Computed values

Formula, Space group, System, observed, Method, Remark, Result
orthorhombic NaTaO3, Pnma, -1% uniaxial strain along [001], -, DFT (PBE), -, min. optical phonon freq. at Γ (imag. as negative) 51.44 cm⁻¹; one-third of the trace of the high-frequency dielectric tensor 5.282; directionally averaged long-wavelength refractive index 2.298
CsHClF, Ima2, -0.5% biaxial strain in the (010) plane, -, HSE06@PBE, -, calculated energy band gap 6.6 eV
NiIrGe2, P21/m, -, -, DFT (PBE), -, average DOS within approximately ±0.2 eV of the Fermi level 0.271 states/eV per atom
TeSe, P3221, -0.8% biaxial strain in the (0001) plane, "unstrained Se0.5Te0.5 (alloy, P3121): optical gap = 0.75 eV (approximate, nominal composition, optical absorption)", DFT-LDA, -, calculated energy band gap 0.0 eV
InBr3, P21/c, -, -, DFT-LDA, -, calculated energy band gap 2.1 eV
ordered GaTe0.5Se0.5, P63mc, +3% biaxial strain in the (0001) plane, "GaTe0.5Se0.5 (alloy, monoclinic, C2/m): band gap = 1.8 eV (nanostructure, photoluminescence)", GW (G0W0 from PBE), "doubtful: the step to a band edge, which was taken from another method's bands, may not hold here", calculated energy band gap 0.0 eV
Al2InPAs2, Imm2, -, -, HSE06@PBE, -, calculated energy band gap 2.0 eV
AlIn2Cu3O6, C2/m, -, -, MACE-MPA-0 (machine-learned potential), without LO-TO splitting, top zone-centre optical mode 680 cm⁻¹